When BaSr3Au4Pb4 (C2/m) is calculated with SevenNet-l3i5 (machine-learned potential), the E_form is -0.61 eV/atom. When Pb2Te5 (C2/m) is calculated with r2SCAN, the mass density is 6.511 g/cm3, the mean NN distance is 2.911 Å, the unit-cell parameter a is 14.83 Å, the lattice constant b is 4.397 Å, the lattice parameter c is 9.914 Å and the β angle of the conventional unit cell is 123.9 deg. We ran r2SCAN on NiAu2 (I4/mmm) and found that its V/N is 15.2 Å^3/atom. When Cu2ZnGeSTe3 (Amm2) (at 6 GPa) is calculated with PET-OMat-S (machine-learned potential), the V/N is 23.3 Å^3/atom. When MgVO3 (R-3) (spins ferromagnetic) is calculated with r2SCAN+D3(BJ)-ATM, the E_form is -2.80 eV/atom. When CaAu2Si2 (I4/mmm) is calculated with HSE06, the mean density of states in a window of roughly ±0.2 eV centred on EF is 0.223 states/eV per atom. When Pd8Sn3 (C2/m) (+3% uniaxial strain along [100]) is calculated with r2SCAN+D3(BJ)-ATM, the E_strain is 3.009 meV/atom and the uniaxial stress σ (positive in tension) is 2.119 GPa. We ran PET-MAD-S 1.6+D3(BJ) (machine-learned potential) on Sb2STe2 (P2/m) (+1% uniaxial strain along [010]) and found that its E_strain is 0.520 meV/atom and its uniaxial stress σ (positive in tension) is 0.529 GPa. We ran HSE06 on As3N5 (C2/c) (at 15 GPa) and found that its V/N is 11.8 Å^3/atom. When Hf4BO3 (Pm-3m) is calculated with revTPSS, the V/N is 12.0 Å^3/atom. We ran PBEsol on CdAl4Se7 (C2/c) and found that its E_form is -0.71 eV/atom. When Mg2Pt4AlGa3 (Pmm2) is calculated with PBEsol, the V/N is 16.6 Å^3/atom. We ran PET-MAD-S 1.6 (machine-learned potential) on Mg2SnCdSe4 (C2/m) and found that its E_form is -0.96 eV/atom. We ran rMS-RPBEl on BaIn (P-1) (remark: doubtful: it includes the strain energy of another functional's geometry) and found that its E_form is -0.44 eV/atom. We ran mBJ on calcium dicarbide (CaC2) (I4/mmm) (+4.5% biaxial strain in the (001) plane, other dimensions held) and found that its CBM effective mass is 0.52 m_e. We ran HSE06 on Pd2CuIn (P4/mmm) and found that its mean density of states in a window of roughly ±0.2 eV centred on EF is 0.167 states/eV per atom and its avg. Fermi velocity vF is 6.931 10⁵ m/s. We ran LDA on MgSe2 (P6_3/mmc) and found that its calculated E_gap is 0.00 eV. We ran GW (G₀W₀@HSE06) on monoclinic aluminum orthoniobate (-0.75% uniaxial strain along [010]) and found that its calculated direct band gap is 6.519 eV. When anatase-type zirconium(IV) oxide is calculated with TM, the E_form is -3.47 eV/atom. Experiment gives ZrO2 (monoclinic, P21/c) a formation enthalpy of -3.78 eV/atom (298 K). We ran r2SCAN+D3(BJ) on Hf2Se3 (C2/m) and found that its E_form is -1.45 eV/atom. When Cs6RbKCu4P4 (Cm) is calculated with LDA, the hole effective mass (harmonic mean over directions) is 1.036 m_e. We ran optB88-vdW on NbCo2 (P6_3/mmc) (+1.6% biaxial strain in the (0001) plane) and found that its net spin moment is 0.23 Bohr magnetons per atom. When La5Ag4Al (P4/mmm) is calculated with PET-OMAD-S (machine-learned potential), the V/N is 26.4 Å^3/atom. We ran HSE06 on Zr2Nb3Te4 (Cm) and found that its calculated E_gap is 0.00 eV. When Cu4CoSi2S7 (C2) is calculated with HSE06 (remark: not the ground state), the calculated E_gap is 1.92 eV. When BaLa2MnS5 (I4/mcm) (spins alternating (101) planes) is calculated with HSE06, the net spin moment is 0.00 Bohr magnetons per atom. We ran PBEsol+SOC on Ba2NiN2 (I4/mmm) and found that its net spin moment is 0.39 Bohr magnetons per atom. We ran r2SCAN on CaLu2O4 (Fd-3m) and found that its CBM effective mass is 0.41 m_e. When Hf6CSb (R-3) is calculated with optB88-vdW (remark: doubtful: it includes the strain energy of another functional's geometry), the E_form is -0.37 eV/atom. We ran PBEsol on RuRh2Al3 (P-3m1) and found that its mean density of states in a window of roughly ±0.2 eV centred on EF is 0.195 states/eV per atom, its GH is 127.4 GPa, its Young's modulus (Voigt–Reuss–Hill average) is 319.7 GPa, its C11 is 386.9 GPa, its C12 is 132.0 GPa and its C13 is 131.7 GPa. We ran r2SCAN on inverse trirutile Cr2TeO6 (spins alternating (100) planes) and found that its maximum spin magnetic moment on a single atom is 2.802 μ_B and its energy referenced to the state obtained from a ferromagnetic (FM) initial guess is -22.29 meV per Cr atom. In the lab, Cr2TeO6 (P42/mnm) shows an ordered moment of 2.45 μB (powder, for Cr, 4.2 K, neutron diffraction). We ran BEEF-vdW on LaPt2Ga (P6_3/mmc) (remark: doubtful) and found that its mean density of states in a window of roughly ±0.2 eV centred on EF is 0.487 states/eV per atom.